DFT-r2SCAN gives K2PuSi2O6 (R-3m) a magnetic moment of 0.00 μB/atom. DFT-r2SCAN gives hexagonal ZrCrGe (P-62m) a magnetic moment of 0.69 μB/atom. DFT-r2SCAN gives cubic Y3Co6Al2 (Im-3m) a magnetic moment of 0.60 μB/atom. DFT-r2SCAN gives orthorhombic PuTaN3 (Pnma) a magnetic moment of 0.00 μB/atom. r2SCAN+rVV10 predicts that trigonal PbHgNpBr6 (P-31c) has a magnetic moment of 0.00 μB/atom. DFT-r2SCAN predicts that tetragonal Mn2RhPt (I4/mmm) has a magnetic moment of 0.00 μB/atom. DFT-r2SCAN gives monoclinic La6FePd2 (P21/c) a magnetic moment of 0.12 μB/atom. DFT-r2SCAN gives orthorhombic MnFeB2 (Amm2) a magnetic moment of 1.10 μB/atom. When MnFeB2 (alloy, Pnma) is measured, the saturation moment per atom is 0.6816 μB (magnetometry). r2SCAN+rVV10 predicts that monoclinic Rb3LiU2Te6 (C2/m) has a magnetic moment of 0.33 μB/atom. DFT-r2SCAN gives triclinic Y6CrGe2S14 (P1) a magnetic moment of 0.00 μB/atom. DFT-r2SCAN gives tetragonal Mg5Ni4Cu (P4/mmm) a magnetic moment of 0.00 μB/atom. DFT-r2SCAN gives Mn2PuSe4 (Cmcm) a magnetic moment of 2.00 μB/atom. r2SCAN+U predicts that Rb2PaPuO6 (P4/mmm) has a magnetic moment of 0.00 μB/atom. r2SCAN+U+rVV10 predicts that Cu2AsF6 (C2/c) has a magnetic moment of 0.11 μB/atom. r2SCAN+rVV10 gives LiPaI4 (C2/m) a magnetic moment of 0.33 μB/atom. DFT-r2SCAN predicts that orthorhombic MnPd5Cu6 (Immm) has a magnetic moment of 0.00 μB/atom. DFT-r2SCAN gives monoclinic Ni7Al3 (C2/m) a magnetic moment of 0.00 μB/atom. r2SCAN+rVV10 predicts that tetragonal FeIn2Se4 (I-42m) has a magnetic moment of 0.00 μB/atom. r2SCAN+rVV10 gives C18H12Cl2MnN6 (P-1) a magnetic moment of 0.00 μB/atom. DFT-r2SCAN gives monoclinic Mn5Pd6In (P2/m) a magnetic moment of 0.00 μB/atom. DFT-r2SCAN gives Co4ZnGa3 (R-3m) a magnetic moment of 0.00 μB/atom. DFT-r2SCAN predicts that UIrSn (P-62m) has a magnetic moment of 0.00 μB/atom. r2SCAN+U gives monoclinic CoFe(PO4)F (Cc) a magnetic moment of 0.00 μB/atom. DFT-r2SCAN predicts that orthorhombic KCeCoS3 (Cmcm) has a magnetic moment of 0.00 μB/atom.